Computed values

Calculations on the neutral point defect Vac_Hf in ZrHfBa2O6 (P4/mmm, #123) (40-atom cell) with GGA-PBEsol (remark: doubtful: the moment doesn't fit the electron count, so bands are partly filled on this k-mesh) yield a net spin magnetisation per cell of 3.771 Bohr magnetons and a largest atomic spin magnetic moment of 0.382 Bohr magnetons.
Calculations on cubic tricobalt tetroxide with WC yield a largest atomic spin magnetic moment of 2.296 Bohr magnetons. In experiments on it, the ordered moment is 3.02 μB (normal spinel, for Co).
With GGA-PBEsol, we obtain for the (010) surface plane of IrNbSi (Pnma, #62) (7.6 Å film) a DOS within ~0.2 eV of EF of 0.785 states/eV per atom.
Calculations on MgSiO3 (magnesium metasilicate) (C2/m, #12) with rigid-ion Morse (force field) yield an incompressibility of 145 GPa. When MgSiO3 (perovskite type, Pnma) is measured, the bulk modulus is 260 GPa.